Computed values

CaRu2P2 (I4/mmm, No. 139)
functional: r2SCAN+rVV10, with independent particles
imaginary part of the film's refractive index at 365 nm: 1.95
film refractive index at 365 nm: 2.39

(31-2) MoPd7 surface (C2/m, No. 12)
functional: r2SCAN
surface energy: 1.7 J/m^2

PbTi2O6 (C2/m)
functional: an independent-particle absorption spectrum (r2SCAN, shifted to HSE06's gap)
computed offset of the absorption edge above Eg: 0.48 eV
birefringence at 589 nm: 0.152
n(589 nm): 2.51

AgInSeS (I212121), temperature: 300
functional: PET-MAD, anharmonic (SCPH), on a structure that the potential relaxed and DFT didn't
anharmonicity measure σ^A at 300 K without zero-point motion (SCPH, machine-learned potential): 0.31

Mg2Ga2Se2S3 (P-3m1, No. 164)
functional: r2SCAN
formation energy: -1.2 eV per atom

(01-18) ZnAlPS surface (R3m, No. 160)
functional: r2SCAN
surface energy: 0.8 J/m^2

Bi2NiO6 (P312), temperature: 300, grain: 20
functional: Boltzmann equation in r2SCAN+U
average lattice thermal conductivity at 300 K from the Boltzmann transport equation with r2SCAN+U: 4.25 W/m-K
r2SCAN+U BTE phonon thermal conductivity κph in the direction of poorest heat conduction at 300 K: 3.89 W/m-K
ratio of maximum to minimum directional lattice thermal conductivity at 300 K from the Boltzmann transport equation with r2SCAN+U: 1.27
mean fractional linewidth ⟨Γ/ω⟩ at T = 300 K from the r2SCAN+U phonon Boltzmann equation: 1.34 %
κC/(κP + κC) at T = 300 K (r2SCAN+U phonon BTE): 4.45 %
κl,avg at T = 300 K and grain size d = 20 nm from r²SCAN+U: 2.29 W/m-K

Ca2ZnGe3 (P63/mmc), (10-13) surface
functional: r2SCAN
surface energy: 0.9 J/m^2

Sc2GeTe (R-3m)
functional: the Boltzmann equation for a metal (r2SCAN, scaled by Ziman's formula, with PBEsol's spin-orbit correction)
ρph(77 K) from Ziman's formula (r2SCAN, with any SOC correction): 3.17 micro-ohm cm

Na2SiSe3 (Cmc2_1, No. 36)
functional: HSE06
computed bandgap: 3.2 eV

MgAl2O4 (Imma)
functional: r2SCAN
average volume per atom: 9 Å3/atom
lab value: MgAl2O4 (Fd-3m): volume = 9.45 Å³/atom (diffraction)

LuTiTaO6 (P2_1/c, No. 14)
functional: r2SCAN
max. principal κL (300 K, BTE, r2SCAN): 4.28 W/m-K

SmPdGa (Pnma, No. 62)
functional: r2SCAN
average volume per atom: 20 Å3/atom

(100) Li2Mn2Si2O7 surface (Ama2, No. 40)
functional: r2SCAN+U+rVV10
remark: may be polar
surface energy: 1.1 J/m^2

SrCaMgAs2 (Cmc2_1, No. 36)
functional: r2SCAN+rVV10
max. principal κL (300 K, BTE, r2SCAN): 3.61 W/m-K

CaY2O4 (Pnma), (100) surface
functional: r2SCAN
surface energy: 1.1 J/m^2